[GGA-PBEsol] orthorhombic Sn2YZn2 (Cmcm), (001) face, 6.5 Å slab: avg. NN distance rNN = 2.830 Å, slab thickness between the outermost nuclei = 4.768 Å, shortest interatomic contact = 2.547 Å
[r2SCAN+D3(BJ)] hexagonal Te2Ti (P6_3mc), ultrathin sheet, number of layers: 4: calculated band gap = 0.00 eV [measured: bulk Te2Ti (P-3m1): band gap 0 eV (metallic, no gap)]
[optB88-vdW] hexagonal AsC2Hf4S (P-6m2), (11-20) face, 5.0 Å slab: work function φ = 3.91 eV
[HSEsol] tetragonal CuIr8 (I4/mmm), (110) face, 11.4 Å slab: work function φ = 5.82 eV
[r2SCAN+D3(BJ)] trigonal AlGeS3 (P-31m): strong-absorption onset (α = 10 μm⁻¹) = 2.894 eV, optical reflectance for 589 nm light = 24.33 %, refractive index n (λ = 589 nm) = 2.947, optical extinction coefficient at a wavelength of 589 nm = 0.007, refractive index n (λ = 193 nm) = 2.715, optical extinction coefficient at a wavelength of 193 nm = 1.884
[GGA-PBEsol] tetragonal CoFe2Ga (P4/mmm), Si dopant on a Ga site (Si_Ga), 1 in every 8 substituted: a-axis length = 3.514 Å, c = 3.693 Å, average distance from the dopant site to its 12 nearest neighbors = 2.500 Å, volumetric strain based on volume per atom = -0.897 %
[vdW-DF] Ta2NbMo2S10 (Cm), sheet, 2 layers: work function φ = 6.08 eV
[PET-OMat-S (machine-learned potential)] orthorhombic In5P3S3 (Pmm2): volume = 27.7 Å^3/atom
[PBEsol+DMFT] rhombohedral CoFe (R-3m): largest persistent d-electron local moment in the paramagnet = 2.295 μB, maximum equal-time d-shell moment = 2.607 μB
[vdW-DF2] monoclinic HgSSeZn (Pm), (010) face, 6.0 Å slab: valence band maximum below the vacuum level = 6.05 eV
[r2SCAN+rVV10] orthorhombic BrI2KSr (Cmcm), neutral K on the Sr site (K_Sr), 30 atoms per supercell: net spin magnetisation per cell = 1 μB, max. atomic spin moment ms = 0.176 μB
[HSEsol] monoclinic ordered SrS0.8Se0.2 (C2/m): calculated smallest direct gap = 3.582 eV, harmonic average of the effective mass of holes over crystal directions = 0.571 mₑ
[GGA-PBEsol] hcp Ca (P63/mmc), (0001) surface, 12.8 Å film: surface energy σ = 0.51 J m-2
[HSE] rhombohedral ordered AlP0.25Sb0.75 (R3m), neutral Sb vacancy (V_Sb) (site 3 of 3), 32 atoms per supercell: calculated largest eigenvalue gap in the neighborhood of the Fermi level = 0.352 eV, calculated occupied-unoccupied gap = 0.000 eV
[PET-MAD-S 1.6 (machine-learned potential)] hexagonal ordered Mg0.625Zn0.375 (P6_3/mcm), neutral H at an interstitial site (H_i), 32-atom host supercell, chemical potentials taken from the elemental phases: formation energy E_f = 0.43 eV
[r²SCAN] orthorhombic AsHfMgPt2Sb (Fdd2): E_form = -0.93 eV/atom
[r²SCAN] tetragonal AlGa3La (I4mm), neutral Al self-interstitial (Al_i), 25 atoms per supercell: largest displacement of a host atom = 0.559 Å
[HSE12+SOC] monoclinic Al4AsIn3Sb6 (Cm), Ga dopant on an Al site (Ga_Al) (site 3 of 4), 1 in every 12 substituted: calculated largest eigenvalue gap in the neighborhood of the Fermi level = 0.386 eV, calculated occupied-unoccupied gap = 0.386 eV
[r²SCAN] monoclinic Al3Ga4N3P4 (Cm), C dopant on a N site (C_N) (next to 4 Al), 1 in every 9 substituted: ΔE_sub = 2.23 eV
[r²SCAN] monoclinic CdHg4S2Se4Zn (Cm): enthalpy of mixing ΔH_mix from the Cmc21 end members CdHg2SSe2 and ZnHg2SSe2 = 2.497 meV per atom
[GGA-PBEsol] rhombohedral CrN5Ti2Zr2 (R3m), neutral N vacancy (V_N) (next to 6 Ti), 40-atom host supercell, chemical potentials taken from the elemental phases: formation energy E_f = 2.78 eV
[r²SCAN] CaLaPt4In2 (P-6m2), Ag substituting for Pt (next to 3 Ca, 3 In, 1 La and 4 Pt), 1 in 16: N(E) within ~0.4 eV of EF = 0.427 states/eV per atom
[optPBE-vdW] tetragonal AgBaFSe (P4/nmm), (100) face, 4.3 Å slab: valence band maximum below the vacuum level = 4.46 eV
[r²SCAN] orthorhombic Co2Ni4Pt (Imm2), (010) face, 8.7 Å slab: work function φ = 4.79 eV